Simulation summary

Pd, film, in (110) orientation,, about 8 Å thick, with Ag for the outermost Pd / DFT (PBE) / average nearest-neighbor distance: 2.787 Å / geometric thickness (center to center of the outermost atoms): 7.135 Å / shortest interatomic distance between a substituted site and the remainder of the film: 2.823 Å
W3TaSi8 [Fmmm], As-on-Si substitution (next to 5 Si, 1 Ta and 4 W), 1 in 16 / DFT (PBE) / unit-cell parameter a: 6.510 Å / lattice parameter b: 6.502 Å / lattice parameter c: 15.91 Å / average distance from the dopant site to its 10 nearest neighbors: 2.683 Å / lattice volume change on a per-atom basis: 0.801 %
PtRu2 (001) [Immm], 12.2 Å film / DFT (PBE) / D(E) averaged from about 0.2 eV below to about 0.2 eV above EF: 1.376 states/eV per atom
Nb2P2SeS [Imm2] / DFT (PBEsol) / average volume per atom: 16.5 Å3/atom
CdLi4P2 (11-20) [R-3m], 8.7 Å film / DFT (PBE) / average nearest-neighbor distance: 2.438 Å / slab thickness between the outermost nuclei: 6.589 Å
CsCNS (100) [Pnma], 12.3 Å film / DFT (PBE) / conduction band minimum below the vacuum level: 1.43 eV
rock-salt CaSe [Fm-3m], P substituting for Se, 1 in 16 / LAK / cell spin magnetic moment: 0.998 μ_B / maximum local spin moment: 0.264 μ_B
FeCrTe2 (010) [Imm2], 5.7 Å film / DFT-LDA / net spin moment: 1.68 Bohr magnetons per atom
Si4C3Ge [P-4m2], neutral F at an interstitial site, 32-atom cell / r2SCAN meta-GGA / maximum atomic displacement in the host lattice: 1.416 Å
PtHfS4 [P2/m] / DFT (PBEsol) (remark: doubtful: the cell's symmetry or starting geometry may have kept it from a lower structure) / directionally averaged hole effective mass (harmonic mean): 0.680 m_0
matlockite-type BaFCl [P4/nmm], neutral vacancy on the F sublattice, 24-atom cell / DFT (PBE) (remark: doubtful: a missing or small moment may come from starting with too little spin, or none) / cell spin magnetic moment: 0.000 μ_B / maximum local spin moment: 0.000 μ_B
BiTeCl [P63mc], Sb-on-Te substitution, under +4.5% of biaxial strain in the (0001) plane (on the ordered crystal's own axes), 25% Sb / DFT-LDA (remark: doubtful) / cell spin magnetic moment: 0.040 μ_B / maximum local spin moment: 0.008 μ_B
ZnHg2CdTe4 [I-4], neutral Cd-on-Zn antisite, 32-atom cell / PBE0+D3(BJ) / calculated largest Eg near the Fermi energy: 1.514 eV / calculated energy gap between occupied and unoccupied states: 1.514 eV
WO3 [P4/nmm], neutral W vacancy, 32-atom cell / r2SCAN meta-GGA / cell spin magnetic moment: 4 μ_B / maximum local spin moment: 2.104 μ_B
SnTiS3Se [P3m1], neutral native S interstitial, 24-atom cell / PBE+D3(BJ) / maximum atomic displacement in the host lattice: 0.336 Å
Ni2PtCo2 [R3m] / DFT (PBE) / D(E) averaged from about 0.2 eV below to about 0.2 eV above EF: 1.211 states/eV per atom / spin polarization P close to the Fermi level: -72.94 % / maximum local spin moment: 1.736 μ_B
TaVC2 (11-20) [R-3m], 9.2 Å film / r2SCAN meta-GGA / D(E) averaged from about 0.2 eV below to about 0.2 eV above EF: 0.412 states/eV per atom
ordered Sc0.5Al0.5N (11-20) [R-3m], 7.6 Å film / DFT-LDA / valence band maximum below the vacuum level: 4.02 eV
C54 TiGe2, Ta-on-Ti substitution, 8.33% Ta / optB88-vdW / D(E) averaged from about 0.4 eV below to about 0.4 eV above EF: 0.380 states/eV per atom
ordered GeS0.5Se0.5, neutral Se-on-Ge antisite (next to 2 S and 1 Se) in a sheet, 32-atom cell, from the pure elements / DFT (PBE) (remark: doubtful: it includes the strain energy of another functional's geometry) / ΔEf: 1.80 eV
Ti2CrN3 [Immm], (010) surface, 6.3 Å film / DFT (PBEsol) / D(E) averaged from about 0.2 eV below to about 0.2 eV above EF: 0.374 states/eV per atom / spin polarization P close to the Fermi level: 12.38 % / maximum local spin moment: 2.690 μ_B
W3Ta2Ti [P2/m] / PET-OMAD-S (machine-learned potential) / shear modulus (VRH average): 54.47 GPa / E_VRH: 150.7 GPa / Hill-averaged Poisson ratio: 0.384 / polycrystalline longitudinal elastic wave velocity vl: 4.196 km/s / isotropic aggregate VS: 1.823 km/s / Debye temperature ΘD from the average sound velocity: 242.1 K
orthorhombic GeSe, 2D form, 3 layers / rev-vdW-DF2 / valence band maximum below the vacuum level: 4.72 eV; vs measured: GeSe (orthorhombic (GeS-type, Pnma)): ionisation energy 5.47 eV (photoemission)
W5MoC3Si3 [P31m] / SCAN (remark: doubtful: it includes the strain energy of another functional's geometry) / enthalpy of formation: 0.08 eV atom⁻¹
GeSi5N8 [I-4], Bi substituting for Si (site 1 of 2), 1 in 10 / HSE06 hybrid DFT / calculated largest Eg near the Fermi energy: 1.565 eV / calculated energy gap between occupied and unoccupied states: 0.840 eV / cell spin magnetic moment: 0.996 μ_B / maximum local spin moment: 0.157 μ_B
α-quartz SiO2 (0001), 9.1 Å film / DFT (PBE) / valence band maximum below the vacuum level: 8.37 eV; vs measured: SiO2 (amorphous): ionisation energy 9.4 eV
LaSiGeNbO8 [I-4m2] / HSEsol (remark: doubtful: it includes the strain energy of another functional's geometry) / mixing energy relative to LaSi2NbO8 and LaGe2NbO8 in the I-4m2 structure: -11.30 meV atom⁻¹
Ti2Rh [I4/mcm], Ag substituting for Rh, 12.5% Ag / r2SCAN meta-GGA / D(E) averaged from about 0.4 eV below to about 0.4 eV above EF: 1.422 states/eV per atom
SiC [Ama2], (100) surface, 5.7 Å film / r2SCAN meta-GGA / vacuum work function: 4.70 eV; vs measured: SiC (hexagonal (listed as wurtzite), P63mc): work function 4.4 eV
SiGe [P1], In substituting for Si (site 5 of 5), 1 in 15 / r2SCAN meta-GGA (remark: doubtful: the k-mesh, or the interpolation on it, may be too coarse) / substitution energy: 0.72 eV
Ni [Fm-3m], (001) surface, 6.9 Å film / DFT (PBE) (remark: doubtful: it includes the strain energy of another functional's geometry) / γ_surf: 2.24 J/m^2; vs measured: Ni (Fm-3m): mean surface energy 2.28 J/m² (solid-vapor surface)
Nb3CN2 [P-6m2], P-on-C substitution, 1 in 4 / DFT (PBEsol) / substitution energy: 0.40 eV